* HfWN in Cm, on the lattice of TiWN: SCAN N(E) within ~0.2 eV of E_F 0.262 states/eV per atom
* AuAg3In in R3m, -1.5% biaxial strain in the (0001) plane: r²SCAN (remark: doubtful) N(E) within ~0.2 eV of E_F 0.318 states/eV per atom, elastic strain energy 3.044 meV atom⁻¹
* VTa2N3 in P-6m2: rSCAN (remark: doubtful) N(E) within ~0.2 eV of E_F 0.056 states/eV per atom
* L1₀-ordered AgAu: optB88-vdW N(E) within ~0.2 eV of E_F 0.295 states/eV per atom, Fermi-surface average of v_F 12.18 10⁵ m/s
* AuCo2Sn in P-6m2: GGA-PBEsol N(E) within ~0.2 eV of E_F 1.132 states/eV per atom, Fermi-surface average of v_F 2.429 10⁵ m/s, near-E_F spin polarization -61.60 %, largest local spin magnetic moment μ_spin 1.241 Bohr magnetons
* Ni2MnFe in P4/mmm: GGA-PBE N(E) within ~0.2 eV of E_F 0.756 states/eV per atom, Fermi-surface average of v_F 3.437 10⁵ m/s, near-E_F spin polarization -41.63 %, largest local spin magnetic moment μ_spin 3.380 Bohr magnetons
* Pt2Pd2GeSi3 in Pm, -3.6% uniaxial strain along [100]: SCAN N(E) within ~0.2 eV of E_F 0.267 states/eV per atom
* Cu3In in Pm-3m, on the lattice of Cu3Ge: GGA-PBE N(E) within ~0.2 eV of E_F 0.273 states/eV per atom, Fermi-surface average of v_F 12.02 10⁵ m/s, G_Hill 55.34 GPa, E_VRH 151.1 GPa, elastic constant C11 220.1 GPa, elastic constant C12 169.4 GPa
* YCo5 in P6/mmm: r²SCAN N(E) within ~0.2 eV of E_F 1.122 states/eV per atom, near-E_F spin polarization -76.68 %, largest local spin magnetic moment μ_spin 1.885 Bohr magnetons; vs experimental value: ordered moment 1.48 μB (for Co, 290 K, neutron powder diffraction)
* Zr2Ti3N5 in I4/mmm, +0.75% biaxial strain in the (001) plane: RPBE N(E) within ~0.2 eV of E_F 0.461 states/eV per atom, elastic strain energy 1.987 meV atom⁻¹, ⟨σ_∥⟩ (tension positive) 3.997 GPa
* NbVC in P3m1: r²SCAN N(E) within ~0.2 eV of E_F 0.406 states/eV per atom, Fermi-surface average of v_F 2.709 10⁵ m/s
* NbMoN2 in P-3m1, +3% uniaxial strain along [0001], other dimensions held: GGA-PBEsol N(E) within ~0.2 eV of E_F 0.425 states/eV per atom
* Ca6MgTl in R-3m, -1.5% biaxial strain in the (0001) plane: GGA-PBEsol N(E) within ~0.2 eV of E_F 0.840 states/eV per atom, elastic strain energy 3.042 meV atom⁻¹, ⟨σ_∥⟩ (tension positive) -0.887 GPa
* Ba2Cu2PSb in P-6m2, +3% biaxial strain in the (0001) plane, other dimensions held: PBE+D4 (remark: doubtful) N(E) within ~0.2 eV of E_F 0.173 states/eV per atom
* AuCu2Sn in Pmmn, +2.25% shear strain between [001] and [010]: r²SCAN N(E) within ~0.2 eV of E_F 0.249 states/eV per atom, elastic strain energy 0.450 meV atom⁻¹, shearing stress (τ) 0.466 GPa
* Pt2S2SeTe in Cm, -2% uniaxial strain along [100]: DFT-LDA N(E) within ~0.2 eV of E_F 0.234 states/eV per atom, elastic strain energy 2.279 meV atom⁻¹
* Ga2In2AsSb3 in Pm: GGA-PBE N(E) within ~0.2 eV of E_F 0.067 states/eV per atom
* NiAs-type palladium monoantimonide: GGA-PBE N(E) within ~0.2 eV of E_F 0.476 states/eV per atom, Fermi-surface average of v_F 7.692 10⁵ m/s
* Zr3Ga2 in P4/mbm, on the lattice of Nb3Ga2: RPBE N(E) within ~0.2 eV of E_F 0.924 states/eV per atom
* Sc2AgGeN4 in P-6m2: revPBE (remark: doubtful) N(E) within ~0.2 eV of E_F 0.190 states/eV per atom
* FeCoCuPb in F-43m: GGA-PBE (remark: doubtful) N(E) within ~0.2 eV of E_F 0.426 states/eV per atom, near-E_F spin polarization -8.24 %
* Hf4ZrN5 in R-3m: revTPSS N(E) within ~0.2 eV of E_F 0.312 states/eV per atom
* TiCoAgAl in P4mm: SCAN N(E) within ~0.2 eV of E_F 0.821 states/eV per atom
* beta′-AgZn: revPBE N(E) within ~0.2 eV of E_F 0.250 states/eV per atom, Fermi-surface average of v_F 14.11 10⁵ m/s
* ScRuGe in P-62m, -1.2% biaxial strain in the (0001) plane: LAK N(E) within ~0.2 eV of E_F 0.247 states/eV per atom, ⟨σ_∥⟩ (tension positive) -3.197 GPa
* Ti3CN2 in P-3m1, +1.5% biaxial strain in the (11-20) plane: LAK (remark: doubtful: the k-mesh, or the interpolation on it, may be too coarse) N(E) within ~0.2 eV of E_F 0.385 states/eV per atom
* BaTi2HfO6 in R32, at 6 GPa: rSCAN N(E) within ~0.2 eV of E_F 0.312 states/eV per atom, near-E_F spin polarization 73.63 %, largest local spin magnetic moment μ_spin 0.539 Bohr magnetons
* hexagonal gallium(II) telluride in P6_3/mmc: DFT-LDA N(E) within ~0.2 eV of E_F 0.021 states/eV per atom, G_Hill 19.43 GPa, E_VRH 48.74 GPa, elastic constant C11 81.21 GPa, elastic constant C12 24.18 GPa, elastic constant C13 14.68 GPa
* Ir7Ni in C2/m, +1.2% biaxial strain in the (100) plane: GGA-PBE N(E) within ~0.2 eV of E_F 1.106 states/eV per atom
* hcp Co in P63/mmc: r²SCAN N(E) within ~0.2 eV of E_F 0.784 states/eV per atom, Fermi-surface average of v_F 3.591 10⁵ m/s, near-E_F spin polarization -69.15 %, largest local spin magnetic moment μ_spin 1.771 Bohr magnetons; vs experimental value: ordered moment 1.71 μB (powder, for Co)
* Cr2SeTe in P3m1, on the lattice of Mn2SeTe: GGA-PBE N(E) within ~0.2 eV of E_F 1.193 states/eV per atom, Fermi-surface average of v_F 2.701 10⁵ m/s, largest local spin magnetic moment μ_spin 3.373 Bohr magnetons
* Zr2S3Te in P3m1, +1.5% biaxial strain in the (0001) plane: PBE+rVV10L N(E) within ~0.2 eV of E_F 0.486 states/eV per atom